DFT-PBEsol predicts that hexagonal TiMoN2 in P63/mmc ((0001) biaxial strain, ε = +2%) has an a of 2.890 Å, a c-axis lattice parameter of 10.99 Å, a density ρ of 7.177 g/cc, an average nearest-neighbor distance of 2.154 Å, a shortest Ti–X distance (X in the first shell) of 2.146 Å and a longest Ti–X distance (X = first-shell neighbor) of 2.146 Å. PBE+D3(BJ) gives rhombohedral BiSbSe2Te in R3m (+1.5% biaxial strain parallel to (0001), zero out-of-plane strain) a calculated direct band gap of 0.363 eV. In the lab, unstrained BiSbSe2Te (tetradymite solid solution, R-3m) shows a band gap of 0.3 eV (77 K, scanning tunneling spectroscopy). LDA (VWN) gives hexagonal FeSb (iron monoantimonide) in P63/mmc a N(E) within ~0.2 eV of E_F of 1.007 states/eV per atom, a Fermi velocity averaged over the Fermi surface of 2.891 10⁵ m/s, a spin polarisation in the vicinity of the Fermi level of -42.60 % and a maximum local spin moment of 1.321 μB. DFT-PBE gives orthorhombic Sc2AlN3 in Immm a frequency of the lowest Γ-point optical mode (negative values denote imaginary frequencies) of 42.18 cm^-1, a ⟨ε_∞⟩ of 9.159 and a directionally averaged long-wavelength refractive index of 3.026. DFT-r2SCAN gives tetragonal Ga2AsBi in P-4m2 (-2.25% biaxial strain parallel to (110), zero out-of-plane strain) an elastic strain energy of 11.35 meV/atom and an avg. in-plane stress (+ = tension) of -3.147 GPa. SevenNet-l3i5 (machine-learned potential) gives rhombohedral Ti3AlO6 in R3 a ΔE_f of -2.9 eV atom⁻¹. DFT-PBEsol gives trigonal Li2BaMgAsPO8 in P3 an a of 5.118 Å, a c-axis lattice parameter of 7.150 Å, a density ρ of 4.191 g/cc and an average nearest-neighbor distance of 1.796 Å. DFT-PBEsol gives a two-dimensional (2D) nanosheet of NbPtS4 (isotropic in-plane strain of +4.8%) (remark: doubtful: the average over energy may be far from the value at the Fermi level itself, and can even change the other way) a N(E) within ~0.2 eV of E_F of 0.548 states/eV per atom.